Q: What does r²SCAN give for monoclinic CuAl (space group Pm)?
A: The bulk resistivity at room temperature is 9 uOhm cm.
When CuAl (C2/m) is measured, the resistivity is 8.7 μΩ cm (295 K).